First-principles data

formula & space group & case & method & remark & V/N [Å3/atom] & measured \\
\hline
cubic Rb$_{2}$SbBr$_{6}$ & Fm$\bar{3}$m, cubic & - & MACE-MPA-0 (machine-learned potential) & - & 37.7 & Rb2SbBr6 (I41/amd): volume 34.54 Å³/atom (diffraction) \\
hexagonal Ti$_{3}$Bi & P6$_{3}$/mmc, hexagonal & -1% biaxial strain in the (0001) plane & PET-OMAD-S (machine-learned potential) & - & 17.8 & - \\
hexagonal Zr$_{6}$NiTe$_{2}$ & P$\bar{6}$2m, hexagonal & +3.6% biaxial strain in the (0001) plane & GGA-PBEsol & - & 21.4 & - \\
Fe13Co3 & P4/mmm & - & r²SCAN & - & 11.5 & - \\
monoclinic Ge$_{2}$SiN$_{4}$ & P2$_{1}$/m, monoclinic & +1% biaxial strain in the (001) plane & DFT-LDA & - & 11.6 & - \\
trigonal CsNaSeO$_{4}$ & P$\bar{3}$m1, trigonal & - & MACE-MPA-0+D3(BJ) (machine-learned potential) & - & 17.7 & - \\
osbornite (TiN) & - & +2% uniaxial strain along [001] & GFN1-xTB (tight binding) & - & 9.3 & unstrained TiN (Fm-3m): volume 9.51 Å³/atom (diffraction) \\
Ge-I & - & - & LAK & - & 24.3 & volume 22.64 Å³/atom (298 K, diffraction) \\
cubic PbTiO$_{3}$ & - & - & GGA-PBEsol & - & 12.1 & PbTiO3 (P4mm): volume 12.68 Å³/atom (298 K, diffraction) \\
HfIr2NiSi4 & Pm & -1.6% biaxial strain in the (010) plane & GGA-PBE & - & 14.5 & - \\
trigonal GaB$_{2}$As$_{3}$ & P3m1, trigonal & - & r²SCAN & - & 16.6 & - \\
SrScCu10 & P6/mmm & - & GGA-PBE & - & 15.2 & - \\
monoclinic TaNSe & P2$_{1}$/c, monoclinic & - & GGA-PBEsol & - & 14.3 & - \\
trigonal TiSi$_{3}$O$_{8}$ & P3m1, trigonal & +4.5% biaxial strain in the (10-10) plane & GGA-PBEsol & - & 19.5 & - \\
orthorhombic BaScVO$_{4}$ & Cmcm, orthorhombic & - & PBE+U & - & 13.9 & - \\
hexagonal AlN & P$\bar{6}$m2, hexagonal & - & DFT-LDA & doubtful: it relaxed to a cell whose proportions differ from the given one's by over 8% & 11.2 & AlN (P63mc): volume 10.43 Å³/atom (diffraction) \\